Simulation summary

- CaRhP in P2$_1$3, No. 198: r²SCAN bulk modulus 101 GPa
- LaCoB in P4/nmm, No. 129: r2SCAN+rVV10 states at the Fermi level 0.51 per eV per atom
- Na3PaO4 in Cmmm: r2SCAN shifted to the HSE06 gap refractive index at 589 nm (along a) 1.70, refractive index at 589 nm (along b) 1.84, refractive index at 589 nm (along c) 1.80
- C$_4$H$_4$KN$_3$O$_5$ in P2$_1$/c, No. 14: r2SCAN+rVV10 volume 11 Å³/atom; vs lab value: volume 11.17 Å³/atom (298 K, diffraction)
- Ca$_3$LaCr$_2$Ti$_2$O$_{12}$ in P1, No. 1: r2SCAN+U energy above hull 14 meV/atom, density 4.83 g/cm³
- LaMg$_2$GaN in Cmcm, No. 63: r²SCAN formation energy -0.7 eV/atom
- TlIn2NpBr6 in R3: r2SCAN+U formation energy -1.3 eV/atom
- BaY2CrN4 in Cmcm: r²SCAN largest spin moment within a sphere 1.40 μB
- FeTaO$_4$ in P2/c, No. 13: r2SCAN+U hole mass (at 20° from [10−1]) 1.6 m_e, hole mass (at 23° from the normal to the bc plane) 2.1 m_e, hole mass (along b) 5.4 m_e
- Ta2MnCo in Fm-3m: r²SCAN colour CIELAB (L*) 77, colour CIELAB (a*) -1, colour CIELAB (b*) -2, colour CIELAB (C*) 2
- Mg$_6$RhPt$_5$ in Cmmm, No. 65: r²SCAN states at Fermi level with spin-orbit coupling 0.23 per eV per atom, cohesive energy with spin-orbit coupling 4.25 eV/atom
- CuPd2O4 in Fd-3m: r2SCAN+U mean Bader basin volume (Cu) 13.3 Å³, mean Bader basin volume (Pd) 11.7 Å³, mean Bader basin volume (O) 11.0 Å³
- WFeRh$_2$ in I4/mmm, No. 139: r²SCAN unscreened plasma energy of free electrons 5.82 eV, least unscreened plasma energy over polarisations 5.69 eV, sunlight absorbed by an opaque piece 39 %, daylight through a 10 nm film 11 %, width of hyperbolic range 0.00 eV, mean interband ε2 from 800 to 2500 nm 26
- K$_3$Ta$_3$O$_6$(BO$_3$)$_2$ in P$\bar{6}$2m, No. 189: r²SCAN quadrupole coupling size (Ta) 1014 MHz, highest NQR line (Ta) 217 MHz, field gradient Vzz (B) 2.40 ×10²¹ V/m², field gradient's asymmetry (B) 0.00, quadrupole coupling size (B) 2.36 MHz, highest NQR line (B) 1.18 MHz
- SrIn$_2$PaCl$_8$ in Pmmm, No. 47: r2SCAN+rVV10 largest spin moment within a sphere 0.93 μB
- Ti$_8$Nb in I4/mmm, No. 139: r²SCAN mean Bader basin volume (Ti) 16.1 Å³, mean Bader basin volume (Nb) 27.9 Å³
- LaMg$_2$Pt$_4$Al in R$\bar{3}$m, No. 166: r²SCAN permittivity at 633 nm (ε1) -14, permittivity at 633 nm (ε2) 19
- Ta4Pt2C in Fd-3m: r²SCAN states at the Fermi level per eV per atom of its element (Ta 5d) 0.86, states at the Fermi level per eV per atom of its element (Pt 5d) 0.35, states at the Fermi level per eV per atom of its element (C 2p) 0.060
- PdPtZn3 in Cmcm: r²SCAN reflectance (450 nm) 54 %, reflectance (550 nm) 62 %, reflectance (633 nm) 67 %, reflectance (650 nm) 68 %
- ZrIr6Zn5 in Cmmm: r²SCAN unscreened plasma energy of free electrons 5.58 eV, least unscreened plasma energy over polarisations 5.26 eV, lowest plasmon 19.35 eV, sunlight absorbed by an opaque piece 42 %, daylight through a 10 nm film 28 %, width of hyperbolic range 0.00 eV
- YBiIrO$_6$ in P$\bar{3}$1c, No. 163: r²SCAN bulk over shear modulus 2.12, longitudinal sound speed 4.97 km/s, transverse sound speed 2.67 km/s, mean sound speed 2.98 km/s, Debye temperature 369 K, minimum lattice thermal conductivity 0.99 W/(m K)
- MnNi$_4$Pt in Cmmm, No. 65: r²SCAN mean Bader basin volume (Mn) 9.7 Å³, mean Bader basin volume (Ni) 11.0 Å³, mean Bader basin volume (Pt) 17.7 Å³
- Ca4Pd3Ag in P4/mmm: r²SCAN (remark: metallic, and in good metals electrons carry most of the heat) bulk over shear modulus 2.21, longitudinal sound speed 4.04 km/s, transverse sound speed 2.15 km/s, mean sound speed 2.40 km/s, Debye temperature 254 K, minimum lattice thermal conductivity 0.58 W/(m K)
- BaPbSn$_2$Te$_4$ in P2/m, No. 10: r2SCAN+rVV10 energy above hull 51 meV/atom, cohesive energy 3.53 eV/atom, density 6.42 g/cm³, formation energy with spin-orbit coupling -0.712 eV/atom
- ScCrCl$_6$ in C2, No. 5: r2SCAN+U+rVV10 hole mass within layers 5.1 m_e, hole density of states mass 5.1 m_e, effective density of valence states at 300 K 2.9e+20 per cm³, distance to the next valence band of its spin 0.09 eV, distance to the valence top of the other spin 0.29 eV
- Ni$_2$Sn$_2$Sb in P2$_1$/m, No. 11: r²SCAN absorption of a small sphere in water (400 to 700 nm) 13 μm²/μm³, absorption of a small sphere in water (700 to 1350 nm) 3.7 μm²/μm³
- MnFeZn$_4$ in P4/mmm, No. 123: r²SCAN shear modulus 38.4 GPa, Young's modulus 102 GPa, Poisson ratio 0.33, density 7.60 g/cm³, hydrostatic bulk modulus 97.5 GPa, universal anisotropy index 3.7
- Y$_2$V$_4$Si$_3$C$_3$ in C2/c, No. 15: r²SCAN nearest neighbours (V–C) 2.01 Å, nearest neighbours (Y–C) 2.40 Å, nearest neighbours (Si–Si) 2.65 Å
- MoB2O6 in Ibam: r²SCAN field gradient Vzz (Mo) 6.66 ×10²¹ V/m², field gradient's asymmetry (Mo) 0.05, quadrupole coupling size (Mo) 3.54 MHz, highest NQR line (Mo) 1.06 MHz, field gradient Vzz (B) -1.36 ×10²¹ V/m², field gradient's asymmetry (B) 0.51
- LiPbPO$_4$ in Pna2$_1$, No. 33: r2SCAN shifted to the HSE06 gap refractive index at long wavelengths 1.83, electronic permittivity 3.37, refractive index at 589 nm 1.87, birefringence at long wavelengths 0.009, birefringence at 589 nm 0.011, Abbe number 37
- LaRhBi$_3$ in Pbcm, No. 57: r2SCAN+rVV10 band centre from the Fermi level (filled shells, Bi 6s) -11.07 eV, electrons per atom (filled shells, Bi 6p) 3.2, band centre from the Fermi level (filled shells, Bi 6p) -2.85 eV
- CaPd$_6$Sn$_4$ in P$\bar{6}$m2, No. 187: r²SCAN (remark: metallic, and in good metals electrons carry most of the heat) bulk over shear modulus 5.31, longitudinal sound speed 4.03 km/s, transverse sound speed 1.57 km/s, mean sound speed 1.77 km/s, Debye temperature 197 K, minimum lattice thermal conductivity 0.56 W/(m K)